Relaxed structures from a DFT study of Zn on Mo's site in MoTe2 (P63/mmc)

They can include metastable forms and reference structures, such as a clean host or a free molecule. Learned potentials proposed many of the starting structures, and made any amorphous part.

A periodic cell (Mo17Te36Zn, charge -2, net moment 2 μB), relaxed in r2SCAN+rVV10:
54
Lattice="10.6266 0 0 5.3133 9.2029 0 0 0 14.1809" pbc="T T T"
Te 1.839 0.892 1.697
Te 5.319 0.994 1.676
Te 10.55 4.223 1.694
Te 8.883 7.18 1.675
Te 12.375 7.185 1.686
Te 3.504 4.069 1.807
Te 7.086 4.08 1.77
Te 5.307 7.152 1.765
Te 8.928 1.059 1.924
Mo 3.636 1.942 3.544
Mo 6.955 2.012 3.546
Zn 11.457 2.534 3.532
Mo 5.323 5.114 3.545
Mo 12.351 5.242 3.543
Mo 8.802 5.265 3.545
Mo 7.178 8.051 3.543
Mo 14.09 8.08 3.548
Mo 10.626 8.188 3.545
Te 8.919 1.055 5.176
Te 3.503 4.07 5.282
Te 7.087 4.081 5.32
Te 5.308 7.151 5.326
Te 1.831 0.896 5.381
Te 5.315 0.992 5.415
Te 10.55 4.215 5.391
Te 8.883 7.179 5.414
Te 12.374 7.181 5.404
Te 3.538 2.044 8.834
Te 7.087 2.041 8.835
Te 10.625 2.046 8.842
Te 5.306 5.109 8.837
Te 8.848 5.109 8.838
Te 12.395 5.109 8.832
Te 7.076 8.175 8.837
Te 14.169 8.186 8.831
Te 10.622 8.181 8.852
Mo 1.779 1.02 10.635
Mo 5.314 1.036 10.638
Mo 8.854 1.023 10.635
Mo 3.537 4.088 10.635
Mo 7.084 4.087 10.635
Mo 10.627 4.102 10.637
Mo 5.31 7.161 10.636
Mo 8.845 7.154 10.635
Mo 12.409 7.155 10.633
Te 3.537 2.044 12.439
Te 7.089 2.041 12.44
Te 10.626 2.044 12.43
Te 5.307 5.108 12.433
Te 8.847 5.109 12.432
Te 12.397 5.111 12.436
Te 7.078 8.176 12.433
Te 10.625 8.176 12.418
Te 14.167 8.184 12.436

A periodic cell (Mo17Te36Zn), relaxed in r2SCAN+rVV10:
54
Lattice="10.6266 0 0 5.3133 9.2029 0 0 0 14.1809" pbc="T T T"
Te 8.887 7.177 1.637
Te 1.833 0.842 1.716
Te 5.3 0.985 1.657
Te 7.067 4.082 1.733
Te 10.504 4.249 1.704
Te 5.298 7.135 1.728
Te 12.356 7.18 1.672
Te 3.497 4.071 1.826
Te 8.971 1.087 2.081
Mo 3.633 1.917 3.544
Mo 6.896 2.063 3.545
Zn 11.52 2.57 3.534
Mo 5.358 5.133 3.544
Mo 8.707 5.303 3.547
Mo 12.321 5.253 3.542
Mo 7.172 7.953 3.54
Mo 14.103 8.006 3.547
Mo 10.613 8.186 3.544
Te 8.968 1.083 5.014
Te 3.495 4.069 5.261
Te 1.833 0.844 5.367
Te 5.3 0.983 5.43
Te 7.067 4.082 5.358
Te 10.503 4.239 5.378
Te 5.301 7.135 5.359
Te 8.883 7.184 5.45
Te 12.354 7.175 5.418
Te 3.524 2.038 8.834
Te 7.075 2.033 8.836
Te 10.61 2.037 8.832
Te 5.289 5.098 8.831
Te 8.831 5.102 8.842
Te 12.382 5.101 8.83
Te 7.06 8.166 8.841
Te 14.155 8.178 8.832
Te 10.61 8.174 8.85
Mo 1.757 1.017 10.63
Mo 5.301 1.026 10.632
Mo 8.848 1.019 10.631
Mo 3.525 4.082 10.63
Mo 7.064 4.081 10.63
Mo 10.615 4.085 10.63
Mo 5.295 7.146 10.63
Mo 8.836 7.149 10.631
Mo 12.392 7.148 10.629
Te 3.523 2.038 12.428
Te 7.076 2.033 12.428
Te 10.611 2.036 12.429
Te 5.29 5.098 12.428
Te 8.832 5.1 12.419
Te 12.382 5.102 12.427
Te 7.063 8.166 12.42
Te 10.613 8.17 12.412
Te 14.155 8.176 12.425

A periodic cell (Mo17Te36Zn, net moment 2 μB), relaxed in r2SCAN+rVV10 with forces of up to 0.12 eV/Å left:
54
Lattice="10.6266 0 0 5.3133 9.2029 0 0 0 14.1809" pbc="T T T"
Te 5.321 0.985 1.63
Te 12.365 7.193 1.636
Te 1.835 0.855 1.721
Te 7.056 4.099 1.747
Te 10.52 4.245 1.709
Te 5.303 7.117 1.74
Te 8.905 7.191 1.702
Te 3.462 4.049 1.828
Te 8.946 1.068 2.092
Mo 3.655 1.892 3.543
Mo 6.866 2.066 3.546
Zn 11.501 2.563 3.536
Mo 5.296 5.099 3.545
Mo 8.766 5.241 3.545
Mo 12.32 5.292 3.545
Mo 7.138 8.031 3.543
Mo 14.084 7.974 3.546
Mo 10.683 8.222 3.544
Te 8.942 1.071 5.002
Te 3.461 4.048 5.261
Te 7.057 4.099 5.345
Te 5.304 7.118 5.35
Te 1.83 0.856 5.362
Te 10.522 4.239 5.376
Te 8.905 7.191 5.387
Te 5.316 0.984 5.459
Te 12.365 7.192 5.454
Te 3.525 2.036 8.836
Te 7.072 2.035 8.837
Te 10.608 2.035 8.837
Te 5.29 5.098 8.832
Te 8.832 5.103 8.837
Te 12.38 5.101 8.832
Te 7.062 8.165 8.837
Te 10.611 8.176 8.846
Te 14.156 8.175 8.835
Mo 1.759 1.016 10.629
Mo 5.303 1.026 10.632
Mo 8.846 1.018 10.63
Mo 3.526 4.083 10.63
Mo 7.067 4.084 10.63
Mo 10.613 4.088 10.63
Mo 5.299 7.147 10.63
Mo 8.84 7.151 10.63
Mo 12.393 7.15 10.628
Te 3.523 2.035 12.428
Te 7.074 2.035 12.425
Te 10.609 2.035 12.422
Te 5.29 5.097 12.428
Te 8.831 5.101 12.423
Te 12.381 5.102 12.424
Te 7.064 8.165 12.422
Te 10.613 8.169 12.414
Te 14.154 8.174 12.423

A periodic cell (Mo17Te36Zn, net moment 4 μB), relaxed in r2SCAN+rVV10 with forces of up to 0.16 eV/Å left:
54
Lattice="10.6266 0 0 5.3133 9.2029 0 0 0 14.1809" pbc="T T T"
Te 5.324 0.99 1.649
Te 1.837 0.879 1.727
Te 10.54 4.232 1.722
Te 8.9 7.191 1.665
Te 12.375 7.194 1.657
Te 3.485 4.058 1.806
Te 7.068 4.085 1.762
Te 5.299 7.138 1.753
Te 8.879 1.039 1.918
Mo 3.65 1.921 3.541
Mo 6.915 2.026 3.544
Zn 11.4 2.499 3.534
Mo 5.301 5.106 3.543
Mo 8.775 5.264 3.541
Mo 12.347 5.272 3.54
Mo 7.153 8.034 3.542
Mo 14.086 8.04 3.546
Mo 10.652 8.202 3.542
Te 8.87 1.032 5.181
Te 3.483 4.058 5.277
Te 7.07 4.085 5.323
Te 5.3 7.136 5.336
Te 1.833 0.882 5.352
Te 5.321 0.987 5.435
Te 10.538 4.221 5.354
Te 8.901 7.188 5.419
Te 12.372 7.188 5.428
Te 3.525 2.037 8.837
Te 7.075 2.037 8.836
Te 10.611 2.037 8.835
Te 5.293 5.1 8.835
Te 8.835 5.103 8.841
Te 12.383 5.101 8.835
Te 7.065 8.17 8.842
Te 14.158 8.177 8.832
Te 10.614 8.176 8.851
Mo 1.759 1.018 10.633
Mo 5.304 1.028 10.634
Mo 8.846 1.018 10.632
Mo 3.528 4.083 10.632
Mo 7.068 4.082 10.633
Mo 10.615 4.086 10.632
Mo 5.297 7.149 10.63
Mo 8.84 7.151 10.632
Mo 12.396 7.15 10.63
Te 3.524 2.037 12.428
Te 7.077 2.036 12.432
Te 10.611 2.036 12.429
Te 5.294 5.101 12.428
Te 8.836 5.102 12.422
Te 12.384 5.102 12.426
Te 7.065 8.168 12.422
Te 10.617 8.172 12.413
Te 14.156 8.175 12.427

A periodic cell (Mo17Te36Zn, charge +2, net moment 2 μB), relaxed in r2SCAN+rVV10 with forces of up to 0.11 eV/Å left:
54
Lattice="10.6266 0 0 5.3133 9.2029 0 0 0 14.1809" pbc="T T T"
Te 5.329 0.992 1.643
Te 8.92 7.191 1.621
Te 1.865 0.83 1.736
Te 7.066 4.1 1.722
Te 10.511 4.279 1.732
Te 5.311 7.131 1.718
Te 12.376 7.195 1.654
Te 3.489 4.064 1.829
Te 8.967 1.084 2.09
Mo 3.659 1.902 3.544
Mo 6.889 2.095 3.548
Zn 11.415 2.514 3.54
Mo 5.356 5.134 3.546
Mo 12.324 5.285 3.546
Mo 7.177 7.941 3.541
Mo 14.122 7.984 3.55
Mo 10.648 8.203 3.545
Mo 8.697 5.313 3.55
Te 8.962 1.082 5.015
Te 1.866 0.833 5.343
Te 3.489 4.062 5.261
Te 5.325 0.991 5.446
Te 7.066 4.1 5.373
Te 10.509 4.277 5.367
Te 5.314 7.129 5.374
Te 12.372 7.191 5.441
Te 8.914 7.201 5.467
Te 3.517 2.031 8.835
Te 7.068 2.031 8.837
Te 10.6 2.028 8.826
Te 5.281 5.091 8.828
Te 8.823 5.097 8.845
Te 12.374 5.094 8.834
Te 7.053 8.16 8.845
Te 14.152 8.171 8.831
Te 10.608 8.172 8.851
Mo 1.745 1.016 10.63
Mo 5.297 1.022 10.631
Mo 8.843 1.015 10.629
Mo 3.521 4.077 10.629
Mo 7.053 4.078 10.631
Mo 10.607 4.071 10.627
Mo 5.287 7.135 10.627
Mo 8.835 7.147 10.629
Mo 12.39 7.145 10.628
Te 3.515 2.03 12.425
Te 7.07 2.031 12.427
Te 10.601 2.029 12.431
Te 5.281 5.092 12.429
Te 8.825 5.094 12.414
Te 12.376 5.095 12.423
Te 7.055 8.159 12.414
Te 10.612 8.166 12.409
Te 14.151 8.17 12.422

A periodic cell (Mo17Te36Zn, charge -1, net moment 1 μB), relaxed in r2SCAN+rVV10:
54
Lattice="10.6266 0 0 5.3133 9.2029 0 0 0 14.1809" pbc="T T T"
Te 5.326 0.992 1.638
Te 1.827 0.881 1.708
Te 7.076 4.101 1.743
Te 10.536 4.223 1.701
Te 5.322 7.13 1.735
Te 8.903 7.191 1.704
Te 12.377 7.195 1.653
Te 3.496 4.066 1.841
Te 8.965 1.079 2.097
Mo 3.659 1.887 3.545
Mo 6.887 2.073 3.545
Zn 11.614 2.624 3.543
Mo 5.352 5.131 3.545
Mo 8.788 5.242 3.546
Mo 12.314 5.29 3.545
Mo 7.15 8.048 3.544
Mo 14.113 7.99 3.544
Mo 10.677 8.222 3.545
Te 8.965 1.083 4.992
Te 3.496 4.066 5.249
Te 7.078 4.101 5.347
Te 1.826 0.88 5.377
Te 10.539 4.223 5.392
Te 5.321 7.13 5.355
Te 8.903 7.191 5.386
Te 12.379 7.197 5.438
Te 5.324 0.991 5.451
Te 3.54 2.048 8.838
Te 7.091 2.045 8.84
Te 10.626 2.047 8.837
Te 5.308 5.109 8.835
Te 8.85 5.113 8.842
Te 12.398 5.111 8.834
Te 7.08 8.176 8.841
Te 14.173 8.188 8.837
Te 10.626 8.183 8.852
Mo 1.776 1.025 10.634
Mo 5.317 1.035 10.637
Mo 8.863 1.029 10.635
Mo 3.543 4.093 10.635
Mo 7.083 4.093 10.635
Mo 10.63 4.098 10.635
Mo 5.315 7.156 10.635
Mo 8.853 7.158 10.635
Mo 12.409 7.158 10.633
Te 3.539 2.047 12.435
Te 7.093 2.044 12.433
Te 10.627 2.046 12.432
Te 5.308 5.109 12.436
Te 8.85 5.112 12.429
Te 12.399 5.112 12.432
Te 7.082 8.176 12.427
Te 10.628 8.179 12.418
Te 14.172 8.186 12.429

A periodic cell (Mo17Te36Zn, charge -1, net moment 3 μB), relaxed in r2SCAN+rVV10 with forces of up to 0.14 eV/Å left:
54
Lattice="10.6266 0 0 5.3133 9.2029 0 0 0 14.1809" pbc="T T T"
Te 1.844 0.884 1.7
Te 5.338 0.998 1.665
Te 10.551 4.237 1.693
Te 8.896 7.188 1.69
Te 12.39 7.2 1.672
Te 3.489 4.06 1.81
Te 7.082 4.083 1.768
Te 5.307 7.143 1.758
Te 8.92 1.057 1.927
Mo 3.648 1.926 3.542
Zn 11.405 2.507 3.525
Mo 5.309 5.107 3.545
Mo 8.8 5.253 3.544
Mo 12.351 5.267 3.541
Mo 7.157 8.057 3.543
Mo 10.662 8.208 3.545
Mo 6.949 2.025 3.551
Mo 14.103 8.062 3.552
Te 8.893 1.039 5.2
Te 3.485 4.058 5.275
Te 7.082 4.087 5.324
Te 5.31 7.141 5.335
Te 1.829 0.893 5.371
Te 5.326 0.994 5.428
Te 10.55 4.218 5.379
Te 8.894 7.186 5.399
Te 12.382 7.188 5.42
Te 3.539 2.045 8.838
Te 7.087 2.043 8.836
Te 10.626 2.046 8.841
Te 5.306 5.108 8.839
Te 8.849 5.111 8.839
Te 12.395 5.11 8.835
Te 7.078 8.176 8.84
Te 14.17 8.185 8.834
Te 10.624 8.183 8.852
Mo 1.777 1.022 10.635
Mo 5.316 1.035 10.637
Mo 8.857 1.025 10.634
Mo 3.539 4.089 10.635
Mo 7.084 4.088 10.635
Mo 10.627 4.099 10.636
Mo 5.311 7.159 10.635
Mo 8.85 7.156 10.634
Mo 12.409 7.157 10.633
Te 3.538 2.044 12.435
Te 7.09 2.042 12.436
Te 10.626 2.045 12.43
Te 5.307 5.107 12.431
Te 8.847 5.11 12.43
Te 12.397 5.112 12.432
Te 7.08 8.175 12.429
Te 10.627 8.177 12.418
Te 14.169 8.184 12.432

A periodic cell (Mo17Te36Zn, charge +1, net moment 1 μB), relaxed in r2SCAN+rVV10 with forces of up to 0.21 eV/Å left:
54
Lattice="10.6266 0 0 5.3133 9.2029 0 0 0 14.1809" pbc="T T T"
Te 8.892 7.179 1.642
Te 1.839 0.84 1.709
Te 5.315 0.988 1.651
Te 7.06 4.09 1.726
Te 10.504 4.254 1.694
Te 5.301 7.129 1.72
Te 12.363 7.184 1.66
Te 3.475 4.057 1.831
Te 8.966 1.083 2.082
Mo 3.641 1.89 3.541
Mo 6.896 2.082 3.547
Zn 11.493 2.554 3.531
Mo 5.343 5.126 3.545
Mo 8.71 5.293 3.546
Mo 12.305 5.276 3.545
Mo 7.167 7.962 3.54
Mo 14.113 7.995 3.547
Mo 10.635 8.197 3.543
Te 8.964 1.083 5.016
Te 3.474 4.055 5.257
Te 1.837 0.84 5.375
Te 5.308 0.986 5.436
Te 7.062 4.092 5.367
Te 10.505 4.244 5.381
Te 5.303 7.13 5.366
Te 8.889 7.182 5.445
Te 12.362 7.185 5.429
Te 3.524 2.037 8.836
Te 7.075 2.034 8.836
Te 10.61 2.036 8.832
Te 5.288 5.098 8.833
Te 8.832 5.102 8.843
Te 12.382 5.101 8.832
Te 7.061 8.166 8.844
Te 14.156 8.179 8.834
Te 10.613 8.175 8.853
Mo 1.756 1.018 10.631
Mo 5.302 1.027 10.631
Mo 8.849 1.02 10.63
Mo 3.525 4.082 10.63
Mo 7.064 4.081 10.631
Mo 10.614 4.083 10.63
Mo 5.295 7.146 10.63
Mo 8.838 7.15 10.631
Mo 12.395 7.148 10.63
Te 3.524 2.037 12.428
Te 7.076 2.034 12.427
Te 10.61 2.035 12.43
Te 5.289 5.097 12.427
Te 8.833 5.101 12.418
Te 12.382 5.101 12.426
Te 7.063 8.166 12.419
Te 10.615 8.171 12.409
Te 14.156 8.177 12.425

A periodic cell (Mo17Te36Zn, charge +1, net moment 3 μB), relaxed in r2SCAN+rVV10:
54
Lattice="10.6266 0 0 5.3133 9.2029 0 0 0 14.1809" pbc="T T T"
Te 5.321 0.982 1.614
Te 12.363 7.19 1.623
Te 1.837 0.866 1.73
Te 7.054 4.101 1.741
Te 10.528 4.237 1.726
Te 5.303 7.12 1.736
Te 8.913 7.197 1.681
Te 3.475 4.052 1.819
Te 8.919 1.058 2.104
Mo 3.67 1.893 3.542
Mo 6.834 2.07 3.543
Zn 11.503 2.558 3.539
Mo 5.306 5.107 3.544
Mo 8.764 5.251 3.543
Mo 12.331 5.298 3.543
Mo 7.142 8.029 3.542
Mo 14.074 7.951 3.544
Mo 10.682 8.22 3.543
Te 8.916 1.061 4.983
Te 3.474 4.051 5.267
Te 7.056 4.099 5.344
Te 1.836 0.867 5.352
Te 10.529 4.234 5.36
Te 5.304 7.118 5.352
Te 8.912 7.196 5.405
Te 5.319 0.981 5.471
Te 12.364 7.189 5.464
Te 3.523 2.037 8.839
Te 7.075 2.035 8.837
Te 10.606 2.034 8.832
Te 5.29 5.098 8.832
Te 8.831 5.103 8.843
Te 12.381 5.1 8.837
Te 7.062 8.166 8.842
Te 14.158 8.177 8.833
Te 10.612 8.175 8.853
Mo 1.753 1.018 10.631
Mo 5.304 1.026 10.633
Mo 8.847 1.019 10.631
Mo 3.527 4.083 10.631
Mo 7.064 4.083 10.632
Mo 10.612 4.08 10.631
Mo 5.296 7.145 10.629
Mo 8.84 7.151 10.631
Mo 12.395 7.151 10.63
Te 3.522 2.037 12.425
Te 7.077 2.036 12.429
Te 10.607 2.034 12.43
Te 5.29 5.099 12.429
Te 8.833 5.101 12.421
Te 12.382 5.101 12.424
Te 7.063 8.165 12.419
Te 10.615 8.171 12.411
Te 14.157 8.176 12.424

A periodic cell (Mo17Te36Zn, charge -4), relaxed in r2SCAN+rVV10 with forces of up to 0.11 eV/Å left:
54
Lattice="10.6266 0 0 5.3133 9.2029 0 0 0 14.1809" pbc="T T T"
Te 5.338 0.988 1.655
Te 10.633 4.201 1.746
Te 8.903 7.185 1.72
Te 12.399 7.196 1.663
Te 1.831 0.965 1.807
Te 8.808 0.965 1.792
Te 3.505 4.046 1.841
Te 7.122 4.09 1.782
Te 5.351 7.142 1.785
Mo 6.94 2.001 3.542
Zn 10.661 2.127 3.531
Mo 8.877 5.234 3.548
Mo 12.375 5.298 3.549
Mo 3.712 1.91 3.567
Mo 5.337 5.1 3.554
Mo 14.097 8.032 3.552
Mo 7.195 8.089 3.567
Mo 10.676 8.202 3.554
Te 1.856 0.952 5.342
Te 8.848 0.98 5.261
Te 3.502 4.057 5.273
Te 7.128 4.083 5.307
Te 10.639 4.174 5.337
Te 5.345 7.136 5.337
Te 8.914 7.172 5.393
Te 12.401 7.189 5.441
Te 5.368 0.986 5.453
Te 3.538 2.041 8.825
Te 7.091 2.041 8.83
Te 5.311 5.11 8.847
Te 8.852 5.112 8.826
Te 12.393 5.106 8.822
Te 7.081 8.174 8.819
Te 14.168 8.186 8.824
Te 10.626 2.047 8.861
Te 10.626 8.181 8.864
Mo 1.8 1.004 10.635
Mo 8.836 1.015 10.642
Mo 5.317 1.053 10.642
Mo 3.526 4.082 10.638
Mo 7.1 4.083 10.639
Mo 10.627 4.128 10.644
Mo 8.834 7.147 10.639
Mo 12.423 7.141 10.637
Mo 5.317 7.176 10.639
Te 10.629 2.044 12.418
Te 5.309 5.109 12.429
Te 10.627 8.175 12.416
Te 14.168 8.185 12.449
Te 3.534 2.04 12.453
Te 7.089 2.041 12.459
Te 8.847 5.113 12.455
Te 12.399 5.108 12.454
Te 7.084 8.181 12.454

A periodic cell (Mo17Te36Zn, charge -3, net moment 1 μB), relaxed in r2SCAN+rVV10:
54
Lattice="10.6266 0 0 5.3133 9.2029 0 0 0 14.1809" pbc="T T T"
Te 5.342 0.984 1.641
Te 10.63 4.197 1.735
Te 8.902 7.192 1.694
Te 12.401 7.197 1.663
Te 1.838 0.961 1.782
Te 8.832 0.984 1.783
Te 3.495 4.04 1.843
Te 7.125 4.074 1.79
Te 5.337 7.137 1.776
Mo 6.935 1.966 3.541
Zn 10.693 2.132 3.529
Mo 8.868 5.261 3.548
Mo 12.368 5.306 3.55
Mo 14.094 8.052 3.55
Mo 3.723 1.889 3.561
Mo 5.336 5.098 3.552
Mo 7.186 8.07 3.558
Mo 10.679 8.217 3.552
Te 1.857 0.955 5.347
Te 8.865 0.998 5.271
Te 3.495 4.043 5.266
Te 7.129 4.069 5.302
Te 5.332 7.136 5.334
Te 10.635 4.179 5.353
Te 8.91 7.182 5.412
Te 12.403 7.195 5.437
Te 5.363 0.984 5.461
Te 3.538 2.042 8.834
Te 7.09 2.041 8.837
Te 8.852 5.111 8.834
Te 12.395 5.108 8.832
Te 7.079 8.177 8.831
Te 14.171 8.188 8.831
Te 10.627 2.046 8.857
Te 5.309 5.108 8.853
Te 10.622 8.181 8.866
Mo 1.792 1.007 10.64
Mo 5.316 1.046 10.645
Mo 8.842 1.016 10.643
Mo 3.527 4.081 10.641
Mo 7.098 4.082 10.641
Mo 10.626 4.119 10.644
Mo 8.834 7.149 10.641
Mo 12.419 7.148 10.639
Mo 5.314 7.174 10.642
Te 10.628 2.045 12.426
Te 5.309 5.107 12.429
Te 8.849 5.111 12.45
Te 12.398 5.11 12.449
Te 10.626 8.174 12.416
Te 14.169 8.184 12.447
Te 3.535 2.041 12.452
Te 7.091 2.041 12.455
Te 7.081 8.179 12.453

A periodic cell (Mo17Te36Zn, charge +2, net moment 2 μB), relaxed in r2SCAN+rVV10:
54
Lattice="10.6266 0 0 5.3133 9.2029 0 0 0 14.1809" pbc="T T T"
Te 5.345 0.964 1.567
Te 8.942 7.187 1.641
Te 12.372 7.189 1.576
Te 1.884 0.922 1.803
Te 3.496 4.047 1.781
Te 7.099 4.09 1.757
Te 10.62 4.22 1.789
Te 5.331 7.135 1.753
Te 8.814 0.971 1.944
Mo 3.779 1.94 3.533
Mo 6.843 2.015 3.535
Zn 10.769 2.14 3.541
Mo 5.303 5.085 3.536
Mo 8.803 5.281 3.538
Mo 12.442 5.338 3.536
Mo 7.213 8.011 3.533
Mo 14.044 7.952 3.536
Mo 10.695 8.21 3.535
Te 8.806 0.972 5.13
Te 1.878 0.926 5.259
Te 3.496 4.044 5.288
Te 7.099 4.087 5.316
Te 10.619 4.226 5.291
Te 5.332 7.134 5.319
Te 8.939 7.191 5.429
Te 5.34 0.963 5.5
Te 12.373 7.189 5.495
Te 3.541 2.036 8.832
Te 7.092 2.037 8.831
Te 10.627 2.033 8.82
Te 5.313 5.097 8.821
Te 8.851 5.101 8.832
Te 12.4 5.097 8.832
Te 7.081 8.164 8.829
Te 14.18 8.172 8.826
Te 10.629 8.173 8.851
Mo 1.77 1.016 10.622
Mo 5.322 1.026 10.625
Mo 8.869 1.018 10.622
Mo 3.551 4.084 10.623
Mo 7.084 4.086 10.624
Mo 10.629 4.077 10.622
Mo 5.319 7.142 10.621
Mo 8.855 7.147 10.623
Mo 12.416 7.148 10.621
Te 3.539 2.036 12.415
Te 7.095 2.038 12.418
Te 10.627 2.034 12.423
Te 5.312 5.1 12.422
Te 8.852 5.1 12.416
Te 12.401 5.098 12.414
Te 7.082 8.165 12.414
Te 10.633 8.168 12.398
Te 14.178 8.172 12.415

A periodic cell (Mo17Te36Zn, charge +2, net moment 2 μB), relaxed in r2SCAN+rVV10 with forces of up to 0.27 eV/Å left:
54
Lattice="10.6266 0 0 5.3133 9.2029 0 0 0 14.1809" pbc="T T T"
Te 5.345 0.945 1.548
Te 8.93 7.155 1.622
Te 12.358 7.173 1.569
Te 5.311 7.108 1.734
Te 1.88 0.915 1.82
Te 3.496 4.041 1.752
Te 7.11 4.058 1.756
Te 10.646 4.193 1.785
Te 8.802 0.921 1.862
Mo 3.785 1.949 3.502
Mo 6.86 1.967 3.524
Mo 5.295 5.059 3.521
Mo 8.819 5.26 3.532
Mo 12.455 5.322 3.53
Mo 14.029 7.948 3.526
Mo 7.202 7.977 3.501
Mo 10.668 8.193 3.52
Zn 10.47 2.183 3.553
Te 1.807 0.955 5.128
Te 8.754 0.911 5.207
Te 3.5 4.026 5.282
Te 7.103 4.059 5.297
Te 10.635 4.24 5.315
Te 5.324 7.113 5.299
Te 8.908 7.188 5.414
Te 5.313 0.947 5.482
Te 12.353 7.177 5.484
Te 3.539 2.031 8.833
Te 7.09 2.034 8.831
Te 10.63 2.031 8.822
Te 5.315 5.095 8.824
Te 8.852 5.101 8.831
Te 12.402 5.094 8.835
Te 7.082 8.166 8.826
Te 14.181 8.166 8.831
Te 10.628 8.169 8.851
Mo 1.77 1.011 10.625
Mo 5.32 1.023 10.626
Mo 8.87 1.017 10.622
Mo 3.554 4.08 10.625
Mo 7.088 4.083 10.624
Mo 10.627 4.075 10.623
Mo 5.323 7.14 10.623
Mo 8.853 7.146 10.625
Mo 12.415 7.144 10.622
Te 3.538 2.031 12.417
Te 7.095 2.035 12.416
Te 10.629 2.032 12.424
Te 5.317 5.097 12.423
Te 8.853 5.098 12.417
Te 12.402 5.095 12.413
Te 7.083 8.166 12.418
Te 10.632 8.165 12.398
Te 14.178 8.168 12.414

A periodic cell (Mo17Te36Zn, charge +1, net moment 1 μB), relaxed in r2SCAN+rVV10 with forces of up to 0.20 eV/Å left:
54
Lattice="10.6266 0 0 5.3133 9.2029 0 0 0 14.1809" pbc="T T T"
Te 5.293 1.001 1.64
Te 8.878 7.2 1.623
Te 12.344 7.193 1.65
Te 1.806 0.87 1.732
Te 7.052 4.106 1.705
Te 10.49 4.258 1.711
Te 5.292 7.144 1.7
Te 3.464 4.071 1.813
Te 8.956 1.098 2.045
Mo 3.623 1.914 3.531
Mo 6.888 2.097 3.522
Mo 5.333 5.143 3.525
Mo 8.687 5.314 3.53
Mo 12.299 5.279 3.531
Mo 7.149 7.974 3.528
Mo 14.106 8.013 3.52
Mo 10.622 8.213 3.531
Zn 11.373 2.511 3.629
Te 8.955 1.097 4.996
Te 3.47 4.073 5.244
Te 7.047 4.104 5.346
Te 5.288 7.141 5.349
Te 1.854 0.837 5.385
Te 5.305 1.004 5.418
Te 10.49 4.292 5.38
Te 8.877 7.202 5.433
Te 12.358 7.205 5.408
Te 7.077 2.049 8.832
Te 3.526 2.052 8.832
Te 10.61 2.05 8.827
Te 5.29 5.114 8.831
Te 8.832 5.117 8.841
Te 12.385 5.117 8.83
Te 7.063 8.178 8.841
Te 10.614 8.189 8.847
Te 14.157 8.194 8.83
Mo 1.758 1.032 10.626
Mo 5.304 1.041 10.627
Mo 8.85 1.035 10.627
Mo 3.527 4.097 10.628
Mo 7.066 4.096 10.628
Mo 10.616 4.098 10.626
Mo 5.296 7.162 10.629
Mo 8.84 7.165 10.629
Mo 12.396 7.164 10.627
Te 3.525 2.05 12.423
Te 7.079 2.047 12.424
Te 10.612 2.049 12.423
Te 5.29 5.111 12.423
Te 8.835 5.114 12.414
Te 12.384 5.116 12.421
Te 7.065 8.182 12.416
Te 10.618 8.185 12.407
Te 14.157 8.192 12.422

A periodic cell (Mo17Te36Zn, charge +1, net moment 1 μB), relaxed in r2SCAN+rVV10:
54
Lattice="10.6266 0 0 5.3133 9.2029 0 0 0 14.1809" pbc="T T T"
Te 5.304 0.951 1.636
Te 8.89 7.145 1.617
Te 12.354 7.143 1.65
Te 1.833 0.812 1.722
Te 7.066 4.051 1.716
Te 10.505 4.218 1.696
Te 5.301 7.093 1.707
Te 3.478 4.025 1.809
Te 8.947 1.031 2.031
Mo 3.635 1.875 3.528
Mo 6.896 2.034 3.529
Zn 11.235 2.398 3.541
Mo 5.342 5.089 3.528
Mo 12.314 5.222 3.53
Mo 8.706 5.267 3.533
Mo 7.169 7.917 3.524
Mo 14.107 7.962 3.527
Mo 10.625 8.161 3.529
Te 8.945 1.032 5.025
Te 3.479 4.023 5.25
Te 1.841 0.805 5.34
Te 7.063 4.052 5.345
Te 5.301 7.094 5.345
Te 5.303 0.948 5.421
Te 10.506 4.221 5.368
Te 12.356 7.144 5.408
Te 8.886 7.151 5.44
Te 3.546 2.038 8.827
Te 7.095 2.034 8.827
Te 10.631 2.037 8.825
Te 5.31 5.101 8.827
Te 8.852 5.103 8.835
Te 12.403 5.103 8.825
Te 7.082 8.167 8.835
Te 10.632 8.174 8.844
Te 14.176 8.179 8.824
Mo 1.778 1.018 10.622
Mo 5.323 1.027 10.623
Mo 8.869 1.02 10.622
Mo 3.546 4.083 10.622
Mo 7.086 4.082 10.623
Mo 10.635 4.085 10.622
Mo 5.316 7.149 10.623
Mo 8.857 7.15 10.623
Mo 12.415 7.15 10.623
Te 3.545 2.038 12.419
Te 7.097 2.034 12.419
Te 10.631 2.037 12.419
Te 5.311 5.1 12.417
Te 8.852 5.102 12.41
Te 12.403 5.103 12.417
Te 7.083 8.167 12.412
Te 10.634 8.171 12.403
Te 14.175 8.179 12.418
